Simulation summary

Q: What does PBE+D3(BJ) give for ReMoW$_2$S$_8$ (space group P-6m2, No. 187) (-1% (0001) biaxial strain)?
A: The lattice parameter a is 3.117 Å, the lattice constant c is 24.20 Å, the density is 7.389 g/cm³, the mean NN distance is 2.399 Å, the minimum distance from S to its nearest neighbors is 2.393 Å and the maximum distance from S to its first-shell neighbors is 2.402 Å.

Q: What does PBE+U give for Mn$_2$Tb$_2$BaO$_7$ (space group C2/m, No. 12)?
A: The lattice parameter a is 5.642 Å, the lattice constant b is 19.99 Å, the lattice constant c is 5.577 Å and the β (conventional cell) is 90.10 degrees.
In experiments on it, a = 5.492, b = 20.149, c = 5.492 Å (diffraction, on the paper's own axes).

Task: estimate the LDA result for ZrS (space group P4/nmm) (-2.25% biaxial strain in the (001) plane).
Answer: lattice parameter a 3.480 Å and density 6.134 g/cm³
In experiments on unstrained ZrS (tetragonal, P4/nmm), a = 3.55, c = 6.31 Å.

Q: What does PBE give for NiPdGeSi (space group Pm, No. 6) (+3% (001) biaxial strain)?
A: The lattice parameter a is 5.831 Å, the lattice constant b is 3.451 Å, the lattice constant c is 5.883 Å, the density is 7.457 g/cm³, the mean NN distance is 2.397 Å and the minimum distance from Ge to its nearest neighbors is 2.446 Å.

Task: estimate the PBEsol result for Ta$_2$Ca$_2$O$_7$ (space group Fd-3m, No. 227) (+0.75% (111) biaxial strain).
Answer: lattice parameter a 10.46 Å, density 6.428 g/cm³, mean NN distance 2.054 Å, minimum distance from O to its nearest neighbors 1.971 Å, maximum distance from O to its first-shell neighbors 2.268 Å and lattice strain Δd/d$_0$ of the (111) planes -0.399 %
Experiment gives unstrained Ta2Ca2O7 (pyrochlore, Fd-3m) a = 10.42 Å.

Task: estimate the PBEsol result for FeCo (space group Pm-3m, No. 221).
Answer: lattice parameter a 2.797 Å, density 8.710 g/cm³ and mean NN distance 2.422 Å
When it is measured, a = 2.857 Å (CsCl type) and the density is 8.2 g/cm³ (wairauite).

Q: What does PBEsol give for ZnCd$_5$S$_6$ (space group R3, No. 146)?
A: The lattice parameter a is 7.047 Å, the lattice constant c is 19.90 Å, the density is 4.772 g/cm³, the mean NN distance is 2.439 Å, the minimum distance from Zn to its nearest neighbors is 2.343 Å and the maximum distance from Zn to its first-shell neighbors is 2.349 Å.

Task: estimate the r²SCAN result for AlCuPd$_2$ (space group P-6m2, No. 187) (under 4 GPa pressure).
Answer: lattice parameter a 2.773 Å, lattice constant c 16.52 Å, density 9.157 g/cm³, mean NN distance 2.535 Å and mean distance between the palladium site and the 12 closest atoms 2.733 Å

Task: estimate the PBE result for hcp Re (space group P6$_3$/mmc, No. 194) (+2% (11-20) biaxial strain).
Answer: lattice parameter a 2.806 Å, lattice constant c 4.571 Å, density 20.19 g/cm³, mean NN distance 2.733 Å, minimum distance from Re to its nearest neighbors 2.733 Å and maximum distance from Re to its first-shell neighbors 2.806 Å
As measured, unstrained Re (P63/mmc) has a = 2.76, c = 4.45 Å and a density of 21.02 g/cm³ (given as specific gravity).

Q: What does PBEsol give for VTa$_3$O$_{10}$ (space group Pm, No. 6) (-0.8% (001) biaxial strain)?
A: The lattice parameter a is 3.848 Å, the lattice constant b is 3.760 Å, the lattice constant c is 12.79 Å, the density is 6.762 g/cm³, the mean NN distance is 1.861 Å and the minimum distance from Ta to its nearest neighbors is 1.871 Å.

Task: estimate the PBE+D3(BJ) result for ordered Sb$_2$Se$_{0.5}$Te$_{2.5}$ (space group R-3m, No. 166) (-1.5% (001) biaxial strain).
Answer: lattice parameter a 4.169 Å, lattice constant c 60.03 Å, density 6.640 g/cm³, mean NN distance 2.998 Å, minimum distance from Te to its nearest neighbors 2.981 Å and maximum distance from Te to its first-shell neighbors 3.133 Å

Q: What does r2SCAN+D3(BJ) give for ordered Sb$_2$S$_{1.5}$Te$_{1.5}$ (space group C2/m, No. 12) (-2% (001) biaxial strain)?
A: The lattice parameter a is 20.25 Å, the lattice constant b is 4.002 Å, the lattice constant c is 7.027 Å, the density is 5.645 g/cm³, the mean NN distance is 2.753 Å and the minimum distance from Te to its nearest neighbors is 2.937 Å.

Task: estimate the PBE result for ordered Al$_{0.5}$In$_{0.5}$ (space group P4/mmm, No. 123) (uniaxially strained by +3% along [001]).
Answer: lattice parameter a 3.175 Å, lattice constant c 4.424 Å, density 5.279 g/cm³, mean NN distance 3.152 Å, minimum distance from Al to its nearest neighbors 3.152 Å and maximum distance from Al to its first-shell neighbors 3.175 Å

Task: estimate the r²SCAN result for Zn3InAlO6 (space group R3m).
Answer: lattice parameter a 3.249 Å, lattice constant c 41.28 Å, density 5.729 g/cm³ and mean NN distance 1.950 Å

Task: estimate the PBE result for SnFe$_6$As (space group P-6m2, No. 187) (-2% (0001) biaxial strain).
Answer: lattice parameter a 5.239 Å, lattice constant c 4.354 Å, density 8.481 g/cm³, mean NN distance 2.515 Å, minimum distance from Fe to its nearest neighbors 2.440 Å and maximum distance from Fe to its first-shell neighbors 2.800 Å

Q: What does PBE give for PbClBr (space group P4/nmm, No. 129)?
A: The lattice parameter a is 5.129 Å, the lattice constant c is 7.234 Å, the density is 5.629 g/cm³ and the mean NN distance is 3.122 Å.